r2SCAN predicts that Pd3Bi2Se2 (C2/m) has a volume of 22.3 A^3/atom.

r2SCAN predicts that LiZnB₃C₃ (C2/m) has a volume of 8.8 A^3/atom.

r2SCAN predicts that CeRhPN (P4/nmm) has a volume of 16.4 A^3/atom.

r2SCAN+rVV10 predicts that SbAsP₂ (Cm) has a volume of 23.4 A^3/atom.

r2SCAN+rVV10 gives Ba₂PdTe (R3̄m) a volume of 38.4 A^3/atom.

r2SCAN predicts that FrAcHf₂O₆ (Pmn2₁) has a volume of 14.9 A^3/atom.

r2SCAN gives β-BiTaO₄ a volume of 13.6 A^3/atom. As measured, BiTaO4 (Pnna) has a volume of 13.72 Å³/atom (diffraction).

r2SCAN predicts that ThGeTe (P4/nmm) has a volume of 27.6 A^3/atom.

r2SCAN+rVV10 predicts that Ag2TiOF4 (Pnma) has a volume of 12.9 A^3/atom.

r2SCAN+rVV10 predicts that HfS3 (P21/m) has a volume of 20.4 A^3/atom.

r2SCAN predicts that LiTaOF₄ (I4̄) has a volume of 13.3 A^3/atom.

r2SCAN+rVV10 predicts that SmTeF (P4/nmm) has a volume of 21.3 A^3/atom.

r2SCAN gives SbSeI (P3m1) a volume of 34.6 A^3/atom. When SbSeI (Pnma) is measured, the volume is 31.15 Å³/atom (diffraction).

r2SCAN gives CuAu-type CuInS₂ a volume of 21.3 A^3/atom. As measured, CuInS2 (I-42d) has a volume of 21.20 Å³/atom (diffraction).

r2SCAN+rVV10 predicts that Hg₂W₂TeSe₃ (P3m1) has a volume of 23.2 A^3/atom.

r2SCAN+rVV10 predicts that LaMgAsI₂ (P3m1) has a volume of 33.0 A^3/atom.

r2SCAN+rVV10 gives B1 SrTe a volume of 37.0 A^3/atom.

r2SCAN gives TaReSi (P6̄2m) a volume of 14.7 A^3/atom.

r2SCAN+rVV10 gives LiScCdP₂ (P3m1) a volume of 18.4 A^3/atom.

r2SCAN predicts that Zr₂Ni₃Si₄ (Cmce) has a volume of 13.5 A^3/atom.

r2SCAN+rVV10 predicts that Tl2ZnCl4 (P21/c) has a volume of 27.8 A^3/atom.

r2SCAN+rVV10 predicts that Pb₃O₂(OH)Cl (Pmc2₁) has a volume of 18.8 A^3/atom. As measured, it has a volume of 19.10 Å³/atom (diffraction).

r2SCAN predicts that LuAlO₃ perovskite has a volume of 9.9 A^3/atom.

PBE gives YPd (Pm-3m) a volume of 21.8 A^3/atom.

r2SCAN+rVV10 predicts that AgSc₂O₄H (R3̄m) has a volume of 11.8 A^3/atom.

r2SCAN+rVV10 predicts that Tl₂Ag₂SnTe₄ (C222) has a volume of 32.4 A^3/atom.

r2SCAN predicts that ScNiAsH (P4/nmm) has a volume of 12.2 A^3/atom.

r2SCAN predicts that ScCoP (Pnma) has a volume of 13.7 A^3/atom.

r2SCAN+rVV10 gives Rb2CuRhF6 (Fm-3m) a volume of 14.1 A^3/atom.

r2SCAN gives Mg₂Pd₂In (P4/mbm) a volume of 17.9 A^3/atom.

PBEsol gives hexagonal La(OH)3 (P63/m) a volume of 9.9 A^3/atom.

r2SCAN predicts that MgZr₃Fe₈ (P4̄m2) has a volume of 14.6 A^3/atom.